Computed values

WC run on strontium metaniobate (C2/m) finished: theoretical direct band gap = 3.722 eV [measured: SrNb2O6 (P21/c): band gap 4.18 eV (powder, UV-vis diffuse reflectance absorption edge)]